Calculated properties

Crystal & Space group & Functional & Remark & Result & observed \\
\hline
MnVO(PO$_{4}$) & #15 & r2SCAN+U & the magnetic order is undecided & magnetization M 0.9 μB per atom & - \\
Ba$_{2}$C$_{2}$O & #164 & GGA-PBE & - & calculated density 4.75 g/cm3; energy relative to competing phases 192 meV atom⁻¹; cohesive energy (E$_{coh}$) 5.38 eV per atom & - \\
FrFeSn2O6 & P-1 & r2SCAN+U & - & formation energy -1.8 eV per atom & - \\
Ti$_{6}$Mn$_{7}$H$_{2}$ & #12 & GGA-PBEsol & - & magnetization M 0.0 μB per atom & - \\
Sc$_{2}$TiRh$_{5}$Al$_{2}$ & #166 & r²SCAN & - & formation energy -1.1 eV per atom & - \\
Rb$_{2}$LiGaF$_{6}$ & #166 & r²SCAN & - & cell volume per atom 14 Å3/atom & volume = 14.17 Å³/atom (diffraction) \\
K2MoCl4 & P4/mmm & HSE & - & computed band-gap energy 3.4 eV & - \\
ordered AuI$_{0.5}$Br$_{0.5}$ & #101 & r2SCAN+rVV10 & - & calculated density 8.44 g/cm3; energy relative to competing phases 5 meV atom⁻¹; cohesive energy (E$_{coh}$) 2.71 eV per atom & - \\
Ca$_{5}$Fe$_{3}$O$_{12}$ & #2 & r2SCAN+U & the magnetic order is undecided & maximum atomic magnetic moment μ$_{max}$ 3.27 μ_B; volume magnetization μ$_{0M}$ 0.61 T; absolute value of the spin polarization at E$_{F}$ 29 %; energy gain of the FM state over the most stable alternative spin configuration 1 meV per magnetic atom & - \\
SmNiZn & #189 & GGA-PBE & - & rigidity modulus 30.9 GPa; E 82 GPa & - \\
TiNI & #156 & r2SCAN+rVV10 & - & cell volume per atom 19 Å3/atom & TiNI (Pmmn): volume = 20.68 Å³/atom (diffraction) \\
orthorhombic BaCl$_{2}$ & #62 & r²SCAN & - & rigidity modulus 13 GPa; E 35 GPa & - \\
Li$_{4}$NbS$_{2}$Cl$_{3}$ & #194 & HSE & - & computed smallest valence-to-conduction band separation at the same k-point 1.64 eV & - \\
BaP2N4 & Ima2 & r²SCAN & - & rigidity modulus 68 GPa; E 173 GPa & - \\
ScTa3C4 & Pm-3m & r²SCAN & - & rigidity modulus 225 GPa; E 541 GPa & - \\
KNa$_{3}$U$_{4}$O$_{12}$ & #204 & r2SCAN+U & - & calculated density 7.14 g/cm3; energy relative to competing phases 1 meV atom⁻¹ & - \\
LiBePO$_{4}$ & #33 & G0W0@r2SCAN & - & lowest direct QP gap from one-shot GW starting from r2SCAN 10.02 eV; minimum direct gap minus fundamental gap from G0W0 on top of r2SCAN 0.08 eV & - \\
LaY$_{2}$GaO$_{6}$ & #36 & r²SCAN & - & B$_{0}$ 137 GPa; rigidity modulus 56 GPa; E 148 GPa & - \\
Rb$_{2}$CuBr$_{2}$Cl$_{2}$ & #64 & r2SCAN+rVV10 & - & calculated density 3.75 g/cm3; energy relative to competing phases -14 meV atom⁻¹; cohesive energy (E$_{coh}$) 3.16 eV per atom & - \\
ordered Rb$_{0.2}$Li$_{0.8}$F & #82 & r2SCAN0 & - & computed band-gap energy 10.4 eV & - \\
LiCr$_{2}$F$_{6}$ & #7 & r2SCAN+U & - & maximum atomic magnetic moment μ$_{max}$ 3.11 μ_B; volume magnetization μ$_{0M}$ 0.80 T; energy gain of the FM state over the most stable alternative spin configuration 3 meV per magnetic atom & - \\
MnIrP & Pnma & GGA-PBE & - & formation energy -0.5 eV per atom & - \\
TiO2(B) & C2/m & HSE & - & formation energy -3.2 eV per atom & TiO2 (rutile, P42/mnm): formation enthalpy = -218 kcal/mol \\
Co$_{3}$Si$_{4}$O$_{12}$ & #5 & r2SCAN+U & - & formation energy -2.4 eV per atom & - \\